Calculations on Ge2Ga2Te5 (P-3m1, #164) (-1.6% (0001) biaxial strain) with rev-vdW-DF2 yield a volume of 26.7 Å³ per atom.
With PET-OMAD-S (machine-learned potential), we obtain for AlIn2P2As (Imm2, #44) a volume of 24.5 Å³ per atom.
Calculations on naquite (FeSi) (under 12 GPa) with PET-OMAD-S (machine-learned potential) yield a volume of 10.1 Å³ per atom.
With DFT-r2SCAN, we obtain for PdIn intermetallic (Pm-3m, #221) a volume of 17.5 Å³ per atom.
Calculations on indium gallium nitride (In2GaN3) (Imm2, #44) with DFT-PBEsol yield a volume of 14.0 Å³ per atom.
With PBE+D3(BJ), we obtain for ordered InSe0.5S0.5 (P-6m2, #187) a volume of 27.8 Å³ per atom.
Calculations on ordered WSe0.5Te1.5 (P3m1, #156) (under 4.5 GPa) with DFT (LDA) yield a volume of 21.1 Å³ per atom.
Calculations on Ga2B2N3As (Pmm2) with DFT (LDA) yield a volume of 13.5 Å³ per atom.
With SevenNet-0 (machine-learned potential), we obtain for VMoGe4 (P21/m) (-3% uniaxial strain along [100]) a volume of 15.7 Å³ per atom.
Calculations on zinc oxide (ZnO) (P6_3mc, #186) with PET-OMat-S (machine-learned potential) yield a volume of 12.4 Å³ per atom.
With DFT-PBE, we obtain for NbCr5B3 (Pmma) a volume of 10.2 Å³ per atom.
Calculations on ordered Zr0.5Ti0.5O2 (P2/c, #13) (+1% (010) biaxial strain) with DFT-PBEsol yield a volume of 12.9 Å³ per atom.
Calculations on rhenium niobium telluride (ReNbTe4) (P-6m2, #187) (under 4 GPa) with rev-vdW-DF2 yield a volume of 23.9 Å³ per atom.
With MACE-MPA-0 (machine-learned potential), we obtain for ordered Mg0.5Zn0.5Se0.5Te0.5 (P3m1, #156) a volume of 28.6 Å³ per atom.
With DFT-r2SCAN, we obtain for lanthanum silver oxide (LaAgO2) (R-3m, #166) a volume of 19.4 Å³ per atom.
With PBEsol+SOC, we obtain for ordered Cd0.5Zn0.5O (P-4m2, #115) a volume of 13.8 Å³ per atom.
Calculations on titanium vanadium oxide (TiVO4) (I-4m2, #119) with DFT (LDA) yield a volume of 10.6 Å³ per atom.
Calculations on SrBrI (P3m1, #156) with rev-vdW-DF2 yield a volume of 40.7 Å³ per atom.
With DFT (LDA), we obtain for beta-Zr a volume of 21.3 Å³ per atom. Measurements on Zr (Im-3m) find a volume of 23.72 Å³/atom (diffraction).
With PET-OMAD-S (machine-learned potential), we obtain for zinc blende AlP (F-43m, #216) (+0.75% (001) biaxial strain) a volume of 20.6 Å³ per atom.
With DFT-PBEsol, we obtain for CdZn2S3 (P3m1) (+0.8% biaxial strain in the (0001) plane) a volume of 21.2 Å³ per atom.
Calculations on lead bismuth niobium oxide (Pb2BiNbO6) (P4/mmm, #123) with DFT-PBEsol yield a volume of 15.0 Å³ per atom.
Calculations on ordered Hg0.5Zn0.5Te (P-4m2, #115) with DFT (LDA) yield a volume of 30.5 Å³ per atom.
Calculations on Ta5Nb2Ru7 intermetallic (P4/mmm, #123) (+1.5% (001) biaxial strain) with DFT-PBEsol yield a volume of 15.8 Å³ per atom.